Simulation summary

- BeZn$_3$Te$_3$S in #160: PBEsol volume 24.1 Å3/atom
- GeSiCSn in #5: SevenNet-0 (machine-learned potential) volume 17.9 Å3/atom
- Y$_6$AsBi$_2$Sb$_3$ in #5: r²SCAN volume 29.6 Å3/atom
- Pb$_2$CuO$_3$ in #71: PBEsol volume 14.8 Å3/atom
- MgI$_2$ in #156: rVV10 volume 34.7 Å3/atom; vs experiment: MgI2 (P-3m1): volume 34.18 Å³/atom (150 K, diffraction)
- CuAg$_3$Zn$_2$Si$_2$S$_8$ in #1: HSE06 volume 20.3 Å3/atom
- Cs$_4$AuBr$_3$ in #65: HSE06 volume 50.2 Å3/atom
- MgPbSe$_2$ in #160: r2SCAN+rVV10 volume 24.6 Å3/atom